Compound & Symmetry & System & Functional & Result & experimental value \\
\hline
orthorhombic strontium vanadium nitride Sr3VN3 & Cmcm & - & PBEsol & energy of formation -1.02 eV per atom & - \\
Ga2Al4N3As3 & P3m1 & +1.6% uniaxial strain along [1-100] & LDA & density of states within about 0.4 eV of the Fermi level 0.101 states/eV per atom & - \\
rhombohedral lead mercury zinc telluride Pb2HgZn2Te5 & R3m & - & r2SCAN & density 6.313 g/cm³; mean distance to the nearest neighbour 2.834 Å; lattice constant a 4.474 Å; lattice constant c 62.98 Å; mean distance from the Pb site to its 4 nearest neighbours 3.152 Å & - \\
hexagonal strontium tantalum oxide SrTa4O11 & P6_322 & under uniaxial strain of -1% in the [1-100] direction & PBEsol & volume 13.0 Å³ per atom & unstrained SrTa4O11 (P6322): volume = 13.05 Å³/atom (295 K, diffraction) \\